Simulation summary

When MgSc4C2S (P-6m2) is calculated with PET-OMat-S (machine-learned potential), the frequency of the lowest Γ-point optical mode (negative values denote imaginary frequencies) is 77.03 cm-1.
When CsErS2 (cesium erbium sulfide) (R-3m) (-1.2% biaxial strain parallel to (0001)) is calculated with HSE06 hybrid DFT, the magnetic moment per atom is 0.75 μ_B/atom.
We ran HSE06 hybrid DFT on the La-Rh-Pt compound La2Rh3Pt (R-3m) and found that its heat of formation is -0.94 eV/atom.
When Zr2CuZn (P4/mmm) is calculated with SevenNet-0 (machine-learned potential) (remark: doubtful: it relaxed to a cell whose proportions differ from the given one's by over 8%), the frequency of the lowest Γ-point optical mode (negative values denote imaginary frequencies) is 93.60 cm-1.
When 2H-tungsten(IV) sulfide (+2.25% [11-20] uniaxial strain) is calculated with vdW-DF-cx, the calculated energy gap is 0.87 eV. Experimentally, WS2 (P63/mmc) has a band gap of 1.3 eV (single crystal, p-type).
When OsInO4 (P21/c) is calculated with r2SCAN meta-GGA, the spin polarisation in the vicinity of the Fermi level is -1.19 % and the largest atomic spin magnetic moment is 1.282 Bohr magnetons.
When CsRbK2OI2 (I4mm) is calculated with DFT (PBEsol), the electron band mass is 0.33 mₑ.
When InGa4P2As3 (R3m) (-2.4% biaxial strain parallel to (0001)) is calculated with r2SCANh, the calculated minimum direct band gap is 1.698 eV, the ΔE vs. the undeformed cell is 15.00 meV per atom and the half-trace of the in-plane stress tensor (compression negative) is -4.584 GPa.
When S (Cmme) is calculated with DFT-LDA (remark: doubtful: it relaxed to a cell whose proportions differ from the given one's by over 8%), the volume per atom is 21.5 Å3/atom. Experiment gives S (Fddd) a volume of 25.76 Å³/atom (298 K, diffraction).
We ran MACE-MPA-0 (machine-learned potential) on LaPdCu4 (Cmmm) and found that its arithmetic mean of the Voigt and Reuss shear moduli is 40.61 GPa, its Young's modulus E in the Hill approximation is 107.2 GPa, its ν_VRH is 0.320, its longitudinal wave velocity of the polycrystalline aggregate is 4.277 km s⁻¹, its shear sound speed (polycrystalline) is 2.200 km s⁻¹ and its elastic-constant Debye temperature TD is 288.2 K.
We ran rVV10 on GaInAsSb (P3m1) (+1.5% biaxial strain parallel to (11-20)) and found that its ΔE vs. the undeformed cell is 3.888 meV per atom and its half-trace of the in-plane stress tensor (compression negative) is 1.349 GPa.
When Hf2CuH2 (I4/mmm) is calculated with OFR2, the volume per atom is 11.7 Å3/atom.
We ran optB88-vdW on the Li-Pd compound Li5Pd (P-62m) and found that its heat of formation is -0.23 eV/atom.
When Ba2TiMnO6 (barium titanium manganese oxide) (Fm-3m) is calculated with PET-OMat-S (machine-learned potential) (remark: not the ground state), the longitudinal wave velocity of the polycrystalline aggregate is 6.727 km s⁻¹, the shear sound speed (polycrystalline) is 4.026 km s⁻¹ and the elastic-constant Debye temperature TD is 567.2 K.
When Sc2GeC (P63/mmc) is calculated with r2SCAN meta-GGA, the heat of formation is -0.80 eV/atom.
When YWN3 (yttrium tungsten nitride) (P21/m) is calculated with PET-OMAD-S (machine-learned potential), the heat of formation is -1.11 eV/atom.
We ran vdW-DF3-opt2 on PtPbBiO6 (platinum lead bismuth oxide) (P312) (+2.4% biaxial strain parallel to (0001)) and found that its DOS within ~0.2 eV of EF is 0.390 states/eV per atom, its ΔE vs. the undeformed cell is 9.548 meV per atom and its half-trace of the in-plane stress tensor (compression negative) is 4.585 GPa.
When W2Co3Cu (R-3m) is calculated with HSE06 hybrid DFT (remark: doubtful: the cells may be in different spin or electronic states, so their differences needn't come from the stated change), the frequency of the lowest Γ-point optical mode (negative values denote imaginary frequencies) is 109.4 cm-1.
We ran optB88-vdW on WC-type ruthenium monoboride (+3.6% biaxial strain parallel to (11-20)) (remark: without LO-TO splitting) and found that its highest-frequency Γ mode without LO–TO splitting is 471 cm-1.
When BaAg2TiF8 (barium silver titanium fluoride) (P2/m) is calculated with PET-MAD-S 1.6 (machine-learned potential), the heat of formation is -2.98 eV/atom.
We ran DFT (PBEsol) on ZrTiOSe (P-6m2) and found that its DOS within ~0.2 eV of EF is 0.654 states/eV per atom, its arithmetic mean of the Voigt and Reuss shear moduli is 63.17 GPa, its Young's modulus E in the Hill approximation is 167.0 GPa, its elastic stiffness constant C11 is 215.1 GPa, its elastic stiffness constant C12 is 117.7 GPa and its elastic stiffness constant C13 is 120.1 GPa.
We ran HSE06 hybrid DFT on indium orthophosphate (Cmmm) ([010], [100] shear strain component = +5.4%) (remark: without LO-TO splitting) and found that its highest-frequency Γ mode without LO–TO splitting is 894 cm-1.
When Li4CaSb2 (lithium calcium antimonide) (R-3m) is calculated with DFT (PBEsol), the electron band mass is 0.35 mₑ.
We ran OFR2 on CaCuAs (calcium copper arsenide) (P4/nmm) and found that its volume per atom is 18.9 Å3/atom.